Crystal  Symmetry  Case  Method  Result  observed
SnPtSe  Pca2₁, orthorhombic  temperature: 300  self-consistent phonons (a learned potential corrected by r2SCAN, on DFT's structure as the potential relaxed it when warm)  static ω_min in the supercell (SCPH, r2SCAN-corrected ML potential, T = 300 K) 50 cm^-1; lowest cell-doubling ω_static (SCPH, 300 K, r2SCAN-corrected MLP) 50 cm^-1; static frequency of the lowest-lying zone-centre optic mode at 300 K by SCPH with an interatomic potential corrected to the r2SCAN level 79 cm^-1; static frequency of the lowest zone-center optical phonon, if polar, at 300 K (SCPH, r2SCAN-corrected potential) 79 cm^-1; SCPH anharmonicity parameter σ at T = 300 K with an interatomic potential corrected to the r2SCAN level 0.16; volume at 300 K from SCPH with an r2SCAN-corrected machine-learned potential 21.18 Å^3/atom  -
Ba₂OF₂  P-3m1, trigonal  temperature: 300  self-consistent phonons (a learned potential corrected by r2SCAN, on DFT's structure as the potential relaxed it when warm)  static ω_min in the supercell (SCPH, r2SCAN-corrected ML potential, T = 300 K) 26 cm^-1; lowest cell-doubling ω_static (SCPH, 300 K, r2SCAN-corrected MLP) 48 cm^-1; static frequency of the lowest-lying zone-centre optic mode at 300 K by SCPH with an interatomic potential corrected to the r2SCAN level 67 cm^-1; SCPH anharmonicity parameter σ at T = 300 K with an interatomic potential corrected to the r2SCAN level 0.29; volume at 300 K from SCPH with an r2SCAN-corrected machine-learned potential 20.61 Å^3/atom; SCPH phonon free energy at 300 K using a machine-learned potential corrected to r2SCAN -21.3 meV/atom  -
ottemannite Sn2S3  Pnma  temperature: 300  self-consistent phonons (a learned potential corrected by r2SCAN+rVV10, on DFT's structure as the potential relaxed it when warm)  static ω_min in the supercell (SCPH, r2SCAN-corrected ML potential, T = 300 K) 22 cm^-1; lowest cell-doubling ω_static (SCPH, 300 K, r2SCAN-corrected MLP) 22 cm^-1; static frequency of the lowest-lying zone-centre optic mode at 300 K by SCPH with an interatomic potential corrected to the r2SCAN level 32 cm^-1; degree of anharmonicity at 300 K (SCPH, machine-learned potential corrected to r2SCAN+rVV10) 0.23; volume at 300 K from SCPH with an r2SCAN-corrected machine-learned potential 23.99 Å^3/atom; SCPH phonon free energy at 300 K using a machine-learned potential corrected to r2SCAN -19.5 meV/atom  volume 23.34 Å³/atom (diffraction)
AuAgO₂  P2₁/c, monoclinic  temperature: 300  self-consistent phonons (a learned potential corrected by r2SCAN, on DFT's structure as the potential relaxed it when warm)  static ω_min in the supercell (SCPH, r2SCAN-corrected ML potential, T = 300 K) 26 cm^-1; lowest cell-doubling ω_static (SCPH, 300 K, r2SCAN-corrected MLP) 27 cm^-1; static frequency of the lowest-lying zone-centre optic mode at 300 K by SCPH with an interatomic potential corrected to the r2SCAN level 41 cm^-1; static frequency of the lowest zone-center optical phonon, if polar, at 300 K (SCPH, r2SCAN-corrected potential) 41 cm^-1; SCPH anharmonicity parameter σ at T = 300 K with an interatomic potential corrected to the r2SCAN level 0.21; volume at 300 K from SCPH with an r2SCAN-corrected machine-learned potential 14.59 Å^3/atom  -
ScCuTe₂  R3m, rhombohedral  temperature: 300  self-consistent phonons (a learned potential corrected by r2SCAN, on DFT's structure as the potential relaxed it when warm)  static ω_min in the supercell (SCPH, r2SCAN-corrected ML potential, T = 300 K) 30 cm^-1; lowest cell-doubling ω_static (SCPH, 300 K, r2SCAN-corrected MLP) 30 cm^-1; static frequency of the lowest-lying zone-centre optic mode at 300 K by SCPH with an interatomic potential corrected to the r2SCAN level 64 cm^-1; static frequency of the lowest zone-center optical phonon, if polar, at 300 K (SCPH, r2SCAN-corrected potential) 64 cm^-1; SCPH anharmonicity parameter σ at T = 300 K with an interatomic potential corrected to the r2SCAN level 0.27; volume at 300 K from SCPH with an r2SCAN-corrected machine-learned potential 26.71 Å^3/atom  -
MgAcGeH  P-6m2, hexagonal  temperature: 300  self-consistent phonons (a learned potential corrected by r2SCAN, on DFT's structure as the potential relaxed it when warm)  static ω_min in the supercell (SCPH, r2SCAN-corrected ML potential, T = 300 K) 46 cm^-1; lowest cell-doubling ω_static (SCPH, 300 K, r2SCAN-corrected MLP) 63 cm^-1; static frequency of the lowest-lying zone-centre optic mode at 300 K by SCPH with an interatomic potential corrected to the r2SCAN level 69 cm^-1; static frequency of the lowest zone-center optical phonon, if polar, at 300 K (SCPH, r2SCAN-corrected potential) 69 cm^-1; SCPH anharmonicity parameter σ at T = 300 K with an interatomic potential corrected to the r2SCAN level 0.27; volume at 300 K from SCPH with an r2SCAN-corrected machine-learned potential 20.87 Å^3/atom  -
Sr2LaP2H  P-3m1  temperature: 300  self-consistent phonons (a learned potential corrected by r2SCAN, on DFT's structure as the potential relaxed it when warm)  static ω_min in the supercell (SCPH, r2SCAN-corrected ML potential, T = 300 K) 27 cm^-1; lowest cell-doubling ω_static (SCPH, 300 K, r2SCAN-corrected MLP) 27 cm^-1; static frequency of the lowest-lying zone-centre optic mode at 300 K by SCPH with an interatomic potential corrected to the r2SCAN level 73 cm^-1; SCPH anharmonicity parameter σ at T = 300 K with an interatomic potential corrected to the r2SCAN level 0.24; volume at 300 K from SCPH with an r2SCAN-corrected machine-learned potential 27.60 Å^3/atom; SCPH phonon free energy at 300 K using a machine-learned potential corrected to r2SCAN -14.0 meV/atom  -
delafossite CuInO2  R-3m  temperature: 300  self-consistent phonons (a learned potential corrected by r2SCAN, on DFT's structure as the potential relaxed it when warm)  static ω_min in the supercell (SCPH, r2SCAN-corrected ML potential, T = 300 K) 32 cm^-1; lowest cell-doubling ω_static (SCPH, 300 K, r2SCAN-corrected MLP) 32 cm^-1; static frequency of the lowest-lying zone-centre optic mode at 300 K by SCPH with an interatomic potential corrected to the r2SCAN level 123 cm^-1; static frequency of the lowest zone-center optical phonon, if polar, at 300 K (SCPH, r2SCAN-corrected potential) 123 cm^-1; SCPH anharmonicity parameter σ at T = 300 K with an interatomic potential corrected to the r2SCAN level 0.23; volume at 300 K from SCPH with an r2SCAN-corrected machine-learned potential 13.77 Å^3/atom  volume 13.60 Å³/atom (diffraction)
Ca₂Rb₂SbAs  P4mm, tetragonal  temperature: 300  self-consistent phonons (a learned potential corrected by r2SCAN+rVV10, on DFT's structure as the potential relaxed it when warm)  static ω_min in the supercell (SCPH, r2SCAN-corrected ML potential, T = 300 K) 22 cm^-1; lowest cell-doubling ω_static (SCPH, 300 K, r2SCAN-corrected MLP) 22 cm^-1; static frequency of the lowest-lying zone-centre optic mode at 300 K by SCPH with an interatomic potential corrected to the r2SCAN level 44 cm^-1; static frequency of the lowest zone-center optical phonon, if polar, at 300 K (SCPH, r2SCAN-corrected potential) 44 cm^-1; degree of anharmonicity at 300 K (SCPH, machine-learned potential corrected to r2SCAN+rVV10) 0.22; volume at 300 K from SCPH with an r2SCAN-corrected machine-learned potential 38.01 Å^3/atom  -
Cd₂BaP₂  P-3m1, trigonal  temperature: 300  self-consistent phonons (a learned potential corrected by r2SCAN, on DFT's structure as the potential relaxed it when warm)  static ω_min in the supercell (SCPH, r2SCAN-corrected ML potential, T = 300 K) 25 cm^-1; lowest cell-doubling ω_static (SCPH, 300 K, r2SCAN-corrected MLP) 41 cm^-1; static frequency of the lowest-lying zone-centre optic mode at 300 K by SCPH with an interatomic potential corrected to the r2SCAN level 68 cm^-1; SCPH anharmonicity parameter σ at T = 300 K with an interatomic potential corrected to the r2SCAN level 0.25; volume at 300 K from SCPH with an r2SCAN-corrected machine-learned potential 26.08 Å^3/atom; SCPH phonon free energy at 300 K using a machine-learned potential corrected to r2SCAN -36.7 meV/atom  -
HgTh2N2Se2  P42/nmc  temperature: 300  self-consistent phonons (a learned potential corrected by r2SCAN, on DFT's structure as the potential relaxed it when warm)  static ω_min in the supercell (SCPH, r2SCAN-corrected ML potential, T = 300 K) 11 cm^-1; lowest cell-doubling ω_static (SCPH, 300 K, r2SCAN-corrected MLP) 11 cm^-1; static frequency of the lowest-lying zone-centre optic mode at 300 K by SCPH with an interatomic potential corrected to the r2SCAN level 18 cm^-1; static frequency of the lowest zone-center optical phonon, if polar, at 300 K (SCPH, r2SCAN-corrected potential) 18 cm^-1; SCPH anharmonicity parameter σ at T = 300 K with an interatomic potential corrected to the r2SCAN level 0.23; volume at 300 K from SCPH with an r2SCAN-corrected machine-learned potential 22.46 Å^3/atom  -
AlBaSiH  P3m1, trigonal  temperature: 300  self-consistent phonons (a learned potential corrected by r2SCAN, on DFT's structure as the potential relaxed it when warm)  static ω_min in the supercell (SCPH, r2SCAN-corrected ML potential, T = 300 K) 46 cm^-1; lowest cell-doubling ω_static (SCPH, 300 K, r2SCAN-corrected MLP) 72 cm^-1; static frequency of the lowest-lying zone-centre optic mode at 300 K by SCPH with an interatomic potential corrected to the r2SCAN level 136 cm^-1; static frequency of the lowest zone-center optical phonon, if polar, at 300 K (SCPH, r2SCAN-corrected potential) 136 cm^-1; SCPH anharmonicity parameter σ at T = 300 K with an interatomic potential corrected to the r2SCAN level 0.31; SCPH phonon free energy at 300 K using a machine-learned potential corrected to r2SCAN 37.1 meV/atom  -
InScCu₂O₄  R-3m, rhombohedral  temperature: 300  self-consistent phonons (a learned potential corrected by r2SCAN, on DFT's structure as the potential relaxed it when warm)  static ω_min in the supercell (SCPH, r2SCAN-corrected ML potential, T = 300 K) 25 cm^-1; lowest cell-doubling ω_static (SCPH, 300 K, r2SCAN-corrected MLP) 25 cm^-1; static frequency of the lowest-lying zone-centre optic mode at 300 K by SCPH with an interatomic potential corrected to the r2SCAN level 44 cm^-1; static frequency of the lowest zone-center optical phonon, if polar, at 300 K (SCPH, r2SCAN-corrected potential) 44 cm^-1; SCPH anharmonicity parameter σ at T = 300 K with an interatomic potential corrected to the r2SCAN level 0.23; volume at 300 K from SCPH with an r2SCAN-corrected machine-learned potential 13.29 Å^3/atom  -
Zn₂BaP₂  I4/mmm, tetragonal  temperature: 300  self-consistent phonons (a learned potential corrected by r2SCAN, on DFT's structure as the potential relaxed it when warm)  static ω_min in the supercell (SCPH, r2SCAN-corrected ML potential, T = 300 K) 24 cm^-1; lowest cell-doubling ω_static (SCPH, 300 K, r2SCAN-corrected MLP) 43 cm^-1; static frequency of the lowest-lying zone-centre optic mode at 300 K by SCPH with an interatomic potential corrected to the r2SCAN level 67 cm^-1; static frequency of the lowest zone-center optical phonon, if polar, at 300 K (SCPH, r2SCAN-corrected potential) 67 cm^-1; SCPH anharmonicity parameter σ at T = 300 K with an interatomic potential corrected to the r2SCAN level 0.27; SCPH phonon free energy at 300 K using a machine-learned potential corrected to r2SCAN -28.6 meV/atom  -
IrKTe₂  P-3m1, trigonal  temperature: 300  self-consistent phonons (a learned potential corrected by r2SCAN+rVV10, on DFT's structure as the potential relaxed it when warm)  static ω_min in the supercell (SCPH, r2SCAN-corrected ML potential, T = 300 K) 27 cm^-1; lowest cell-doubling ω_static (SCPH, 300 K, r2SCAN-corrected MLP) 27 cm^-1; static frequency of the lowest-lying zone-centre optic mode at 300 K by SCPH with an interatomic potential corrected to the r2SCAN level 95 cm^-1; static frequency of the lowest zone-center optical phonon, if polar, at 300 K (SCPH, r2SCAN-corrected potential) 95 cm^-1; degree of anharmonicity at 300 K (SCPH, machine-learned potential corrected to r2SCAN+rVV10) 0.18; volume at 300 K from SCPH with an r2SCAN-corrected machine-learned potential 28.05 Å^3/atom  -
LiSiBO4  I-4  temperature: 300  self-consistent phonons (a learned potential corrected by r2SCAN, on DFT's structure as the potential relaxed it when warm)  static ω_min in the supercell (SCPH, r2SCAN-corrected ML potential, T = 300 K) 104 cm^-1; lowest cell-doubling ω_static (SCPH, 300 K, r2SCAN-corrected MLP) 104 cm^-1; static frequency of the lowest-lying zone-centre optic mode at 300 K by SCPH with an interatomic potential corrected to the r2SCAN level 259 cm^-1; static frequency of the lowest zone-center optical phonon, if polar, at 300 K (SCPH, r2SCAN-corrected potential) 259 cm^-1; SCPH anharmonicity parameter σ at T = 300 K with an interatomic potential corrected to the r2SCAN level 0.20; volume at 300 K from SCPH with an r2SCAN-corrected machine-learned potential 9.56 Å^3/atom  volume 9.29 Å³/atom (diffraction)